When MgZnTe2 (P-4m2) (-3% biaxial strain in the (001) plane) is calculated with PBEsol, the strain component in the direction normal to (001) is 3.452 %.
When KNa3I4 (Pm-3m) is calculated with PBEsol, the crystallographic density D$_x$ is 3.583 g/cm^3, the mean NN distance is 3.292 Å, the a-axis length is 6.584 Å, the average distance between Na and its 6 nearest neighbours is 3.292 Å and the average distance between K and its 6 nearest neighbours is 3.292 Å.
We ran PBEsol on hexagonal diamond Si (P63/mmc) (at 8 GPa) (remark: doubtful: the gap is so narrow that the bands may be crossed or inverted) and found that its calculated bandgap energy is 0.13 eV. Experimentally, Si (4H, P63/mmc) at ambient pressure has an optical gap of 1.2 eV (single crystal).
When 3C-silicon carbide (F$\bar{4}$3m) (-2% uniaxial strain along [110]) is calculated with GFN1-xTB (tight binding), the energy difference ΔE with respect to the unstrained lattice is 5.069 meV per atom and the uniaxial stress (tension positive) is -7.245 GPa.
We ran PW91 on the scandium gallium aluminum nitride ScGaAl$_2$N$_4$ (P$\bar{4}$2m) (+1.2% biaxial strain in the (001) plane) and found that its lowest q = 0 optical phonon frequency ν$_{opt}$ (minus sign if imaginary) is 203.8 cm⁻¹.
We ran PBEsol on lithium oxide (Fm$\bar{3}$m) and found that its lowest q = 0 optical phonon frequency ν$_{opt}$ (minus sign if imaginary) is 446.1 cm⁻¹.
When silver (at 15 GPa) is calculated with PBEsol, the cell volume per atom is 15.1 Å³/atom. When Ag (Fm-3m) at ambient pressure is measured, the volume is 16.87 Å³/atom (diffraction).
When zinc-blende GaP (F-43m) (-0.8% biaxial strain in the (001) plane) is calculated with PBEsol, the cell volume per atom is 19.9 Å³/atom. As measured, unstrained GaP (F-43m) has a volume of 20.24 Å³/atom (diffraction).